Within PET-OMat-S+D3(BJ) (machine-learned potential), monoclinic Zn4Mg4Te7Se in Pm is found to have an atomic volume of 29.8 Å³/atom.

Within RPBE, cubic Pb3HgNa4Li8 in Pm-3m is found to have a mean density of states in a window of roughly ±0.4 eV centred on EF of 0.350 states/eV per atom.

cubic BaCl2 in Fm-3m was studied in LDA, where its atomic volume equals 30.3 Å³/atom. Measurements on BaCl2 (Fm-3m) find a volume of 32.95 Å³/atom (diffraction).

A gallium substitutional on cobalt in tetragonal AlCo4SiO8 in I-4m2 (on 1 of 8 sublattice sites) was studied in PBE, where its a equals 5.824 angstrom, its cell parameter along the c axis equals 8.178 angstrom, its average bond length at the dopant site (6 nearest neighbors) equals 2.015 angstrom and its relative change in volume per atom equals 0.016 %.

trigonal ZnMgSSe(11-20) surface in P3m1 (8.1 Å thick) was studied in r²SCAN, where its conduction band minimum below the vacuum level equals 3.19 eV.

Within PBE, a sulfur substitutional on selenium in kieserite-type MgH2SeO5 in C2/c (on 1 of 4 sublattice sites) is found to have a substitution energy E_sub of -3.20 eV.

rock-salt tantalum carbide(001) surface (9.0 Å thick) was studied in PBE, where its work function φ equals 3.50 eV. As measured, it has a work function of 4.3 eV ((001) face, experiment quoted from Aizawa).

Within PBEsol, Ga2CO in R3m is found to have an a of 3.292 angstrom and a cell parameter along the c axis of 15.76 angstrom.

A tin substitutional on hafnium (site 2 of 2) in tetragonal ordered Hf0.8Zr0.2N in I4/mmm (dopant: Sn, 12.5%) was studied in LDA, where its mean density of states in a window of roughly ±0.4 eV centred on EF equals 0.301 states/eV per atom.

A calcium substitutional on lutetium in M-type lutetium tantalate (on 1 of 4 sublattice sites) was studied in PBE (remark: doubtful), where its net magnetic moment of the simulation cell (spin only) equals 0.873 Bohr magnetons and its largest single-site spin moment (m_max) equals 0.074 Bohr magnetons.

Within MACE-MPA-0 (machine-learned potential), GeAs in P4/mmm is found to have a B0 of 71 GPa.

Within PBEsol, orthorhombic InNi2Sb(100) surface in Pmn2_1 (7.6 Å thick) is found to have a computed energy gap of 0.00 eV.

monoclinic GaIn2AlTe2Se2 in C2 was studied in MACE-MPA-0 (machine-learned potential), where its enthalpy of formation equals -0.31 eV atom⁻¹.

A neutral Te vacancy (site 2 of 2) in Cd3Se2Te in P3m1 (36-atom cell) was studied in HSE06@PBE, where its computed largest gap near EF equals 1.103 eV and its computed energy gap between occupied and unoccupied states equals 1.103 eV.

hexagonal GaAl3PN3 in P6_3mc was studied in PBEsol, where its CBM effective mass equals 0.19 mₑ.

A neutral arsenic vacancy (site 2 of 2) in monoclinic ordered InP0.6As0.4 in Cm (30-site supercell) was studied in PBE, where its computed largest gap near EF equals 0.335 eV and its computed energy gap between occupied and unoccupied states equals 0.000 eV. When InP0.6As0.4 (alloy, F-43m) is measured, the band gap is 0.93 eV (film, 4 K, photoluminescence).

Within PBEsol, ferroelectric orthorhombic zirconium dioxide is found to have an enthalpy of formation of -3.53 eV atom⁻¹. In experiments on ZrO2 (α, monoclinic, P21/c), the formation enthalpy is -263.04 kcal/mol (single crystal, 298.15 K).

Within PBE, rock-salt hafnium carbide(110) surface in Fm-3m (8.1 Å thick) (remark: doubtful: it includes the strain energy of another functional's geometry) is found to have a surface energy of 3.63 J/m². Experimentally, HfC (phase not stated) has a mean surface energy of 1.825 J/m² (1773 K, multiphase equilibrium).

Within PBEsol, trigonal MnCdTe2 in P3m1 (remark: not the ground state; without LO-TO splitting) is found to have a maximum zone-center phonon frequency (no LO-TO splitting) of 185 cm^-1.

Within HSEsol, a neutral oxygen vacancy (site 4 of 6) in monoclinic ScLuLa2O6 in Pm (30-site supercell) is found to have a computed largest gap near EF of 3.521 eV and a computed energy gap between occupied and unoccupied states of 0.945 eV.

Within WC, cubic ordered InSb0.25As0.75 in P-43m is found to have an atomic volume of 30.3 Å³/atom.

hexagonal HgKSb(11-20) surface in P6_3/mmc (9.6 Å thick) was studied in PBEsol, where its ionization potential equals 3.93 eV.

Within PBEsol, tetragonal TiSrBaO4(100) surface in I4mm (5.9 Å thick) is found to have an average nearest-neighbor distance ⟨dNN⟩ of 2.129 angstrom, a film thickness t from the outermost nuclear positions of 4.037 angstrom and a separation of the closest pair of atoms of 1.866 angstrom.

A phosphorus substitutional on oxygen (next to 3 Cd and 3 Mg) in trigonal CdMg2O3 in P-3m1 (on 1 of 12 sublattice sites) was studied in PBE, where its a equals 3.160 angstrom, its cell parameter along the c axis equals 8.093 angstrom, its average bond length at the dopant site (6 nearest neighbors) equals 2.456 angstrom and its relative change in volume per atom equals 6.697 %.

Within SevenNet-l3i5 (machine-learned potential), orthorhombic ZnSnMg2O4 in Cmmm is found to have an atomic volume of 11.7 Å³/atom.

A free-standing 2D crystal of orthorhombic ordered Sn0.5Ge0.5Se in Pmc2_1 (3 monolayers) was studied in rev-vdW-DF2, where its average nearest-neighbor distance ⟨dNN⟩ equals 2.637 angstrom, its thickness between the outermost atoms equals 14.10 angstrom and its mean layer spacing equals 5.639 angstrom.

Within MACE-MPA-0 (machine-learned potential), rhombohedral NaLi3Sb2Nb2O12 in R3 is found to have a Hill shear modulus of 85.33 GPa, a Hill-averaged Young's modulus of 208.1 GPa, a C11 of 228.7 GPa, a C12 of 51.43 GPa, a C13 of 81.17 GPa and a C33 of 229.0 GPa.

cubic ordered PbTe0.25S0.75 in Pm-3m was studied in PBEsol, where its ρ_calc equals 7.867 g/cm3, its average nearest-neighbor distance ⟨dNN⟩ equals 3.028 angstrom, its a equals 6.057 angstrom, its Te–neighbour distance averaged over the 6 closest atoms equals 3.028 angstrom and its S–neighbour distance averaged over the 6 closest atoms equals 3.028 angstrom.

Within PBE, the neutral carbon interstitial in rhombohedral ZnMg3N in R-3m (40-site supercell) is found to have a mean density of states in a window of roughly ±0.4 eV centred on EF of 0.319 states/eV per atom.

A (001)-oriented slab of Sn4Au (~10 Å thick, outermost Sn replaced by Sb) was studied in optB88-vdW, where its work function φ equals 4.47 eV.

tetragonal ordered Sn0.5Si0.5C in P-4m2 was studied in LDA, where its atomic volume equals 12.4 Å³/atom.

The (001) surface of C in Ia-3 (6.7 Å film, hydrogen-capped) was studied in r²SCAN, where its conduction band minimum below the vacuum level equals 0.60 eV.